Experiment gives Rb2HgO2 (I4/mmm) a volume of 24.20 Å³/atom (diffraction). Rb2HgO2 [I4/mmm] was studied in MACE-MPA-0 (machine-learned potential), where its volume per atom equals 26 Å³/atom. Ti3Ni [P4/mmm] was studied in r²SCAN+rVV10, where its volume per atom equals 15 Å³/atom. Within HSE06, tetragonal Mg2TeSe [P4/mmm] is found to have a volume per atom of 23 Å³/atom. tetragonal MnMoSc2 [P4mm] was studied in PBEsol, where its volume per atom equals 17 Å³/atom. trigonal Al2Mg2Se3Te2 [P-3m1] was studied in HSE06+D3, where its volume per atom equals 26 Å³/atom. Within PBEsol, orthorhombic IrRuMo4Ta2 [Pmmm] is found to have a volume per atom of 16 Å³/atom. cubic BiAg16Ca4Sb3 [P-43m] was studied in HSE06, where its volume per atom equals 22 Å³/atom. Within SevenNet-l3i5 (machine-learned potential), hexagonal CrBaS3 [P63/mmc] is found to have a volume per atom of 22 Å³/atom. trigonal Pb2MgS2Se [P-3m1] was studied in HSE06, where its volume per atom equals 24 Å³/atom. hexagonal Zr4SiC2P [P-6m2] was studied in r2SCAN, where its volume per atom equals 16 Å³/atom. Within MACE-MPA-0 (machine-learned potential), Y2FeRu3As2P2 [C2] is found to have a volume per atom of 16 Å³/atom. Within PET-OMat-S (machine-learned potential), tetragonal AuMgSr2 [P4/mmm] is found to have a volume per atom of 32 Å³/atom. Within r2SCAN, Au5Ag6Cu [Immm] is found to have a volume per atom of 17 Å³/atom. monoclinic Sn6TeS8 [Cm] was studied in r²SCAN+rVV10, where its volume per atom equals 24 Å³/atom. Within HSE06, triclinic V4NiCu3O14 [P1] is found to have a volume per atom of 13 Å³/atom. monoclinic Ba4SnGeBi4 [Cm] was studied in r2SCAN, where its volume per atom equals 39 Å³/atom.